When a sheet of SnBi2Te4 (at the lattice parameters of GeBi2Te4) is calculated with DFT-PBEsol, the VBM depth below vacuum is 4.9 eV. When Ba2TiSnO6 in Fm-3m (-2.4% biaxial strain in the (001) plane) is calculated with DFT-PBEsol, the E_strained − E_unstrained is 17.61 meV/atom and the average in-plane normal stress (+ tensile, − compressive) is -9.026 GPa. When ordered PdSe1.5S0.5 in P21, no. 4 ((001) plane strained biaxially by +0.75%) is calculated with optB88-vdW, the calculated electronic band gap is 0.0 eV. Measurements on AlAs (F-43m) find a volume of 22.67 Å³/atom (diffraction). We ran TPSS on B3 AlAs and found that its V/N is 23 A^3/atom. We ran PBE+D3(BJ) on Au4C2N3F3 in P-62m, no. 189 (remark: doubtful) and found that its c is 9.088 angstrom. When ordered Hf0.25Zr0.25Ti0.5O2 in Cm, no. 8 (+1.12% [010]/[100] shear strain) is calculated with DFT-PBE (remark: doubtful), the direction-averaged hole mass m_h (harmonic mean) is 4.756 m_e. We ran r²SCAN+rVV10 on CoNi4Si10 in R-3m, no. 166 (+2% [0001] uniaxial strain) and found that its V/N is 13 A^3/atom. We ran DFT (r2SCAN) on a sheet of ordered In0.5Ga0.5Se and found that its length of lattice vector a is 3.895 angstrom, its average nearest-neighbor distance is 2.562 angstrom and its thickness excluding van der Waals radii is 5.070 angstrom. When Y3Pd4 in R-3, no. 148 (under 1 GPa pressure) is calculated with PET-OMAD-S (machine-learned potential), the V/N is 20 A^3/atom. We ran DFT-PBE on IrPt2PdSi4 in Pm and found that its density of electronic states g(E) within roughly 0.2 eV on either side of the Fermi level is 0.247 states/eV per atom. When wurtzite BeTe in P63mc, no. 186 ((0001) plane strained biaxially by -0.75%) is calculated with DFT-PBEsol, the total (electronic + ionic) dielectric constant is 8. When SnZnO2 in P4mm (at 1.5 GPa) is calculated with HSE06@PBE, the calculated direct band gap is 2.217 eV. When Sr2PbNbO6 in P4/mmm is calculated with DFT-PBEsol, the density of electronic states g(E) within roughly 0.2 eV on either side of the Fermi level is 0.059 states/eV per atom. Experiment gives unstrained CuInS2 (I-42d) a volume of 21.20 Å³/atom (diffraction). When chalcopyrite CuInS2 ((100) plane strained biaxially by -3%) is calculated with DFT-PBE, the V/N is 21 A^3/atom. We ran PW91 on BaHg2Si2Se7 in Pc, no. 7 (remark: doubtful: it includes the strain energy of another functional's geometry) and found that its E_form is -0.7 eV per atom. Experimentally, PdCu (Pm-3m) has a band gap of 0 eV (metallic, no gap). When B2 PdCu is calculated with revPBE, the calculated electronic band gap is 0.0 eV. We ran DFT-PBEsol on Sc2GeSiO7 in Cm, no. 8 ((001) plane strained biaxially by -3%) and found that its average in-plane normal stress (+ tensile, − compressive) is -6.072 GPa. When PbZrO3 in P4mm, no. 99 is calculated with DFT (r2SCAN), the average nearest-neighbor distance is 2.135 angstrom, the length of lattice vector a is 4.134 angstrom and the average distance from the Zr site to its 5 nearest neighbors is 2.070 angstrom. We ran DFT-PBE on ordered Mg0.5Zn0.5O in P3m1, no. 156 (remark: doubtful) and found that its direction-averaged hole mass m_h (harmonic mean) is 0.764 m_e. When WSSe in R3m is calculated with DFT (LDA), the V/N is 18 A^3/atom. We ran PET-OMAD-S (machine-learned potential) on ZnB12C2 in R-3m, no. 166 and found that its V/N is 8 A^3/atom. When Cd6S3Se2Te in P4/mmm, no. 123 (under 2 GPa pressure) is calculated with WC (remark: doubtful), the density of electronic states g(E) within roughly 0.4 eV on either side of the Fermi level is 0.165 states/eV per atom. We ran PET-OMAD-S (machine-learned potential) on Ca3PbS in Pm-3m, no. 221 (under 1 GPa pressure) and found that its V/N is 29 A^3/atom. When GdOBr in P4/nmm, no. 129 ((001) plane strained biaxially by -3%) is calculated with DFT (LDA), the magnetic moment per atom is 2.3 μB per atom. We ran DFT-PBEsol on TaNbN2 in P-3m1 (+1.5% shear strain between [1-100] and [0001]) and found that its average nearest-neighbor distance is 2.178 angstrom, its smallest first-neighbour distance of tantalum is 2.179 angstrom and its maximum first-shell bond length around tantalum is 2.207 angstrom. When Ga8P5Bi2Sb in R3m is calculated with DFT-PBEsol, the theoretical density is 5.473 g/cm3, the average nearest-neighbor distance is 2.416 angstrom, the length of lattice vector a is 4.044 angstrom, the c is 80.51 angstrom and the average distance from the Bi site to its 4 nearest neighbors is 2.657 angstrom. When 1T-PtSe2 in P-3m1, no. 164 (-4.5% biaxial strain parallel to (0001), zero out-of-plane strain) is calculated with rev-vdW-DF2 (remark: without LO-TO splitting), the highest Γ-point phonon frequency is 231 cm⁻¹. We ran DFT-PBE on rutile-type MgF2 ((001) plane strained biaxially by +1.5%) and found that its E_strained − E_unstrained is 2.124 meV/atom and its average in-plane normal stress (+ tensile, − compressive) is 2.487 GPa. When Ag2Ni2OF6 in Fd-3m, no. 227 is calculated with DFT (r2SCAN), the highest spin magnetic moment among all atomic sites is 1.780 Bohr magnetons. We ran DFT-PBEsol on CoAgCu2Al6 in P3m1, no. 156 (+1.6% uniaxial deformation along [0001], cell otherwise fixed) and found that its calculated electronic band gap is 0.0 eV. We ran MACE-MPA-0 (machine-learned potential) on La2YLuO6 in Pm, no. 6 and found that its V/N is 15 A^3/atom. When a sheet of ZrMoS4 (+1% in-plane biaxial strain) is calculated with DFT-PBEsol, the average nearest-neighbor distance is 2.443 angstrom, the thickness excluding van der Waals radii is 3.157 angstrom, the smallest first-neighbour distance of zirconium is 2.522 angstrom and the maximum first-shell bond length around zirconium is 2.606 angstrom.